Simulation summary

monoclinic Cd6Se5Te (space group No. 8) (-0.8% biaxial strain in the (100) plane) was studied in PET-MAD-S 1.6 (machine-learned potential), where its volume per atom equals 30 Å3/atom.
Within optB88-vdW, trigonal HfSSe (space group No. 156) (P3m1 order with 25% unlike pairs) is found to have a volume per atom of 24 Å3/atom.
Within PBE+D3(BJ), trigonal TaW3S6Te2 (space group No. 156) is found to have a volume per atom of 19 Å3/atom.
Within LDA, monoclinic AgGaSeTe (space group No. 8) (-1.6% uniaxial strain along [001]) is found to have a volume per atom of 22 Å3/atom.
Within r2SCAN, rhombohedral HfTa2MoC4 (space group No. 160) (-1.5% uniaxial strain along [1-100]) is found to have a volume per atom of 11 Å3/atom.
Within r2SCAN, hexagonal Ge3C (space group No. 186) is found to have a volume per atom of 17 Å3/atom.
Within PBE, Ti4VC5 (space group R-3m) is found to have a volume per atom of 10 Å3/atom.
PtNiGe2 (space group Pmn21) was studied in PET-OMat-S (machine-learned potential), where its volume per atom equals 15 Å3/atom.
trigonal Co3Ni4Ge4 (space group No. 156) (-1% biaxial strain in the (11-20) plane) was studied in PBEsol, where its volume per atom equals 12 Å3/atom.
FePtNi6 (space group P4/mmm) (-0.5% biaxial strain in the (110) plane) was studied in EAM (force field), where its volume per atom equals 11 Å3/atom.
orthorhombic ordered AlP0.25Sb0.75 (space group No. 25) was studied in LDA, where its volume per atom equals 26 Å3/atom.
Within MACE-MPA-0 (machine-learned potential), cubic perovskite potassium niobate (-2% biaxial strain in the (001) plane) is found to have a volume per atom of 13 Å3/atom. When unstrained KNbO3 (P4mm) is measured, the volume is 12.98 Å³/atom (diffraction).
Within PBE, NdFe4Sb12 skutterudite is found to have a volume per atom of 23 Å3/atom.
NaZn4As3 (space group P4/mmm) was studied in PET-OMAD-S (machine-learned potential), where its volume per atom equals 20 Å3/atom. Experimentally, NaZn4As3 (R-3m) has a volume of 20.61 Å³/atom (200 K, diffraction).
tetragonal HfNb2N3 (space group No. 139) (+0.5% biaxial strain in the (110) plane) was studied in MACE-MPA-0 (machine-learned potential), where its volume per atom equals 11 Å3/atom.
Within PBE, cubic boron antimonide (BSb) (space group No. 216) is found to have a volume per atom of 19 Å3/atom.
Sr2ZrTiO6 (space group Amm2) (at 6 GPa) was studied in PET-OMat-S (machine-learned potential), where its volume per atom equals 13 Å3/atom.
orthorhombic tin monoxide (SnO) (space group No. 64) was studied in rev-vdW-DF2, where its volume per atom equals 18 Å3/atom. Experiment gives SnO (P4/nmm) a volume of 18.13 Å³/atom (296 K, diffraction).
Within PBEsol, monoclinic ordered Ta0.25Nb0.75C (space group No. 12) is found to have a volume per atom of 11 Å3/atom.
Within SevenNet-0 (machine-learned potential), orthorhombic Co3Cu3Sn2 (space group No. 25) (-1.2% uniaxial strain along [100]) is found to have a volume per atom of 13 Å3/atom.
cubic Li8S3O (space group No. 221) (+1.5% biaxial strain in the (001) plane) was studied in PBEsol, where its volume per atom equals 14 Å3/atom.
FeCo2Sn3 (space group Cmmm) was studied in AM05, where its volume per atom equals 17 Å3/atom.
Within vdW-DF-cx, tetragonal KNaAl2Te4 (space group No. 97) is found to have a volume per atom of 30 Å3/atom.
rhombohedral CrRu3Si4 (space group No. 146) was studied in PET-OMat-S (machine-learned potential), where its volume per atom equals 13 Å3/atom.
Within PET-OMAD-S (machine-learned potential), monoclinic gallium oxide (+2% uniaxial strain along [010]) is found to have a volume per atom of 11 Å3/atom. Measurements on unstrained Ga2O3 (C2/m) find a volume of 10.44 Å³/atom (273 K, diffraction).
tetragonal RuCoIrSi6 (space group No. 107) was studied in PBE, where its volume per atom equals 15 Å3/atom.
orthorhombic Sc3Fe2Ge3 (space group No. 63) was studied in PBE, where its volume per atom equals 17 Å3/atom.
Ga2Al2As3Bi (space group Pm) (+0.5% uniaxial strain along [100]) was studied in RPBE, where its volume per atom equals 27 Å3/atom.
monoclinic TiRuWN3 (space group No. 6) was studied in r2SCAN, where its volume per atom equals 10 Å3/atom.
trigonal K2PdC2 (space group No. 164) (-0.75% biaxial strain in the (10-10) plane) was studied in PBE, where its volume per atom equals 25 Å3/atom.
Within r2SCAN, monoclinic IrPt7Si8 (space group No. 6) (-1.5% biaxial strain in the (100) plane) is found to have a volume per atom of 15 Å3/atom.
orthorhombic TiTaSi2 (space group No. 47) was studied in SCAN, where its volume per atom equals 15 Å3/atom.